Simulation summary

LDA run on Ta2O5 in Cm finished: calculated bandgap energy = 3.00 eV; vs observed: Ta2O5 (phase not stated): band gap = 4.1 eV (approximate value)
PBE run on GeO2Sn, two-dimensional structure finished: calculated bandgap energy = 2.88 eV
PBEsol run on Ga2MnNb in P21, lattice parameters set to MnNbSi2 values finished: calculated bandgap energy = 0.00 eV
LDA run on Co2NiPtSi4 in Pm finished: calculated bandgap energy = 0.00 eV
HSE06@PBE run on HfO6SnZn2 in R3, uniaxial ε_[0001] = -1.5%, ε⊥ = 0 finished: calculated bandgap energy = 4.38 eV
r2SCAN+D3(BJ) run on GeSSe in P2/m finished: calculated bandgap energy = 0.19 eV
HSE06 run on AsGaInSb in P3m1 finished: calculated bandgap energy = 0.00 eV
PBEsol run on CoNiO6Y2 in P-6m2 (remark: not the ground state) finished: calculated bandgap energy = 0.00 eV
PBE run on AlInSb2 in Pmn21, -1.5% equibiaxial strain in (100) finished: calculated bandgap energy = 0.38 eV
PBE run on VMoS4 in P21/c, at 5 GPa finished: calculated bandgap energy = 0.00 eV
HSE06@PBE run on GeSe, two-dimensional structure finished: calculated bandgap energy = 1.55 eV
GFN1-xTB (tight binding) run on MoS3Se3W2 in Cm, +0.8% equibiaxial strain in (001) finished: calculated bandgap energy = 1.42 eV
r2SCAN run on Al4Ni3 in C2/m finished: calculated bandgap energy = 0.00 eV
PBEsol run on Cu3Rh in Cmmm, +1.5% equibiaxial strain in (001) finished: calculated bandgap energy = 0.00 eV
GW (G0W0@PBEsol) run on MoSeTe3W in P3m1, -1% equibiaxial strain in (0001) finished: calculated bandgap energy = 1.02 eV
PBE0@PBE run on wurtzite GaN in P63mc, +1.6% equibiaxial strain in (11-20) finished: calculated bandgap energy = 3.54 eV; vs observed: unstrained GaN (hexagonal, P63mc): band gap = 3.4 eV
PBE+rVV10L run on LiCa2GaO4 in P4/mmm finished: calculated bandgap energy = 0.00 eV
PBEsol run on cristobalite-like BO4P finished: calculated bandgap energy = 7.41 eV
PBEsol run on SnGe in R3m, -0.8% biaxial strain in the (0001) plane finished: calculated bandgap energy = 0.00 eV
r2SCAN run on NiAl3 in C2/m finished: calculated bandgap energy = 0.00 eV; vs observed: NiAl3 (Pnma): band gap = 0 eV (metallic, no gap)
HSE03 run on BaS in P63/mmc, starting prototype: wurtzite finished: calculated bandgap energy = 3.24 eV; vs observed: BaS (Fm-3m): optical gap = 3.88 eV (at an unstated temperature)
r2SCAN+rVV10 run on O3Y2 in Pbcn finished: calculated bandgap energy = 4.88 eV; vs observed: O3Y2 (Ia-3): optical gap = 5.61 eV (polycrystal, Tauc analysis of the UV absorption edge)
r2SCAN run on MnNi3O4 in P2/m finished: calculated bandgap energy = 0.68 eV
PBE run on NbO2 in I41/a, +1.5% equibiaxial strain in (001) (remark: doubtful: the gap is so narrow that the bands may be crossed or inverted) finished: calculated bandgap energy = 0.09 eV; vs observed: NbO2 (distorted rutile, body-centred tetragonal, I41/a): band gap = 0.85 eV (film, optical absorption)